CaRu2Si2 (space group I4/mmm); DFT (PBE); mean atomic volume 17.1 Å³ per atom
ErFe2B2 (space group I4/mmm, no. 139); DFT (PBE); mean atomic volume 12.0 Å³ per atom [experimental value: volume = 11.60 Å³/atom (diffraction)]
monoclinic BaCaH<sub>6</sub>N<sub>2</sub> (space group Pm); DFT (r2SCAN); mean atomic volume 11.1 Å³ per atom
hexagonal CFKMgO<sub>3</sub> (space group P-6c2); hybrid DFT (HSE06); mean atomic volume 13.2 Å³ per atom